Simulation summary

HSE06 predicts that calcium bismuth zirconium oxide (CaBi$_{2}$ZrO$_{6}$) [R3, rhombohedral] has a lattice constant a of 5.931 Å, a c lattice constant of 15.02 Å, a density of 7.023 g/cc and a mean distance to the closest neighbouring atom of 2.147 Å.

PBEsol predicts that UFe₂Si₂ [I4/mmm, No. 139] has a lattice constant a of 3.904 Å, a c lattice constant of 9.152 Å, a density of 9.666 g/cc, a mean distance to the closest neighbouring atom of 2.393 Å, a shortest center-to-vertex distance in the U coordination polyhedron of 3.006 Å and a longest U bond length in the first coordination shell of 3.386 Å. As measured, UFe2Si2 (I4/mmm) has a = 3.945 Å.